Q: What does DFT (PBEsol) give for In2Mg6Ca (P4/mmm)?
A: The formation energy from the elements is -0.13 eV/atom.

Q: What does PET-OMat-S (machine-learned potential) give for GaZnSrBa (R3m)?
A: The formation energy from the elements is -0.27 eV/atom.

Q: What does vdW-DF3-opt1 give for AuPSeS (P1)?
A: The formation energy from the elements is -0.09 eV/atom.

Task: estimate the DFT (PBEsol) result for Al5TiY4 (P4/mmm).
Answer: formation energy from the elements -0.39 eV/atom

Q: What does MACE-MPA-0 (machine-learned potential) give for Zr2Mg3Ge (Pmm2)?
A: The formation energy from the elements is -0.05 eV/atom.

Task: estimate the r2SCAN+rVV10 result for SnNi4Zr (F-43m).
Answer: formation energy from the elements -0.38 eV/atom

Task: estimate the r2SCAN meta-GGA result for YPd4CuGa2 (P4/mmm).
Answer: formation energy from the elements -0.61 eV/atom

Task: estimate the r2SCAN meta-GGA result for Al2LaSrSi2 (P-3m1).
Answer: formation energy from the elements -0.58 eV/atom

Task: estimate the RPA@r2SCAN result for MoGe (Pm-3m).
Answer: formation energy from the elements 0.11 eV/atom

Task: estimate the PET-OMat-S (machine-learned potential) result for SrYZn2Ga2 (P-3m1).
Answer: formation energy from the elements -0.51 eV/atom

Q: What does vdW-DF-cx give for AlKSiO4 (I-4)?
A: The formation energy from the elements is -2.82 eV/atom.
In the lab, AlKSiO4 (kalsilite, P63) shows a formation enthalpy of -2131.4 kJ/mol (298.15 K).

Task: estimate the SOGGA11 result for ZrCu2P2 (P-3m1).
Answer: formation energy from the elements -0.83 eV/atom

Task: estimate the r2SCAN meta-GGA result for Al6Ni2WNb3 (R3m).
Answer: formation energy from the elements -0.51 eV/atom

Task: estimate the HSE06 hybrid DFT result for HgCd3Se3Te (Cm).
Answer: formation energy from the elements -0.61 eV/atom

Q: What does r2SCAN+rVV10 give for CuWTi2 (P4/mmm)?
A: The formation energy from the elements is -0.05 eV/atom.

Q: What does optB88-vdW give for La2Ti4PdRh3 (Amm2) (remark: doubtful: it includes the strain energy of another functional's geometry)?
A: The formation energy from the elements is -0.66 eV/atom.

Task: estimate the optB88-vdW result for Zn6NbZr (P4/mmm).
Answer: formation energy from the elements -0.30 eV/atom

Q: What does optB88-vdW give for HfSnS4 (R3m)?
A: The formation energy from the elements is -1.05 eV/atom.

Task: estimate the rMS-RPBEl result for CuPd (R-3m).
Answer: formation energy from the elements -0.09 eV/atom
In the lab, CuPd (Pm-3m) shows a formation enthalpy of -25.3 kJ/mol.

Q: What does PET-OMat-S (machine-learned potential) give for B33 NiHf (Cmcm)?
A: The formation energy from the elements is -0.53 eV/atom.
When it is measured, the formation enthalpy is -96.7 kJ/mol (by direct synthesis calorimetry).

Task: estimate the DFT (PBEsol) result for LaNiO3 (R-3c) (remark: doubtful).
Answer: formation energy from the elements -2.25 eV/atom

Task: estimate the MACE-MPA-0+D3(BJ) (machine-learned potential) result for LuBa2O3Br (P4/nmm).
Answer: formation energy from the elements -3.18 eV/atom

Task: estimate the r2SCAN meta-GGA result for Hf3ZrN4 (Pmmm).
Answer: formation energy from the elements -1.90 eV/atom

Task: estimate the DFT-LDA result for CaIrRuSi2 (I-4m2) (remark: doubtful: it includes the strain energy of another functional's geometry).
Answer: formation energy from the elements -0.88 eV/atom